## CoNiGeSi in Pmn21, (010) surface, 10.6 Å film
r2SCAN results
near-Fermi-level density of states (DOS, window half-width ≈ 0.2 eV): 0.724 states/eV per atom

## AlB3N4 in P63mc
PBE+D2 results
remark: doubtful: it includes the strain energy of another functional's geometry
ΔE_mix vs. P63mc AlN and P63mc BN: 219.4 meV atom⁻¹

## trigonal ordered Ga0.5In0.5N in P3m1
PBEsol results
theoretical widest band gap in the vicinity of the Fermi level: 0.303 eV
theoretical energy gap between occupied and unoccupied states: 0.303 eV
observed: Ga0.5In0.5N (alloy, wurtzite, P63mc): band gap 1.75 eV (film, 295 K, optical absorption)

## monoclinic VTi2HfO8 in P2/m
PBEsol results
highest spin moment of any atom: 0.949 μ_B

## Sn2HfTe2S3Se, 2D slab
r2SCAN results
theoretical band gap Eg: 0.00 eV

## awaruite (FeNi3), V_Ni^{×}, calculated in a cell of 32 atoms
LDA results
remark: doubtful
near-Fermi-level density of states (DOS, window half-width ≈ 0.4 eV): 0.966 states/eV per atom

## rhombohedral GeSb2Se4 in R3m, 2D slab, 2L
rev-vdW-DF2 results
remark: doubtful
work function: 4.65 eV

## tetragonal CuBa2HgO4 in P4/mmm, V_Ba^{×}, supercell size: 32 atoms, reference: pure elements
r2SCAN results
energy of formation: 7.34 eV

## orthorhombic NiRuSi2 in Pmn2_1, (100) face, 6.0 Å thick film
r2SCAN results
surface energy σ: 2.15 J m-2

## trigonal SnSi5C6 in P3m1, Li_i^{×}, calculated in a cell of 48 atoms
HSE06 results
theoretical energy gap between occupied and unoccupied states: 0.000 eV

## C14 Laves phase Fe2Ta, Sn_Ta, 1 out of 12
PBE results
near-Fermi-level density of states (DOS, window half-width ≈ 0.4 eV): 1.215 states/eV per atom
spin polarisation near the Fermi level: -10.81 %
highest spin moment of any atom: 1.502 μ_B

## WTa, (010)-oriented film, ~12 Å thick ({110} of the parent cubic lattice), outermost Ta replaced by Ti
PBE results
near-Fermi-level density of states (DOS, window half-width ≈ 0.2 eV): 1.192 states/eV per atom
spin polarisation near the Fermi level: -1.15 %
highest spin moment of any atom: 0.078 μ_B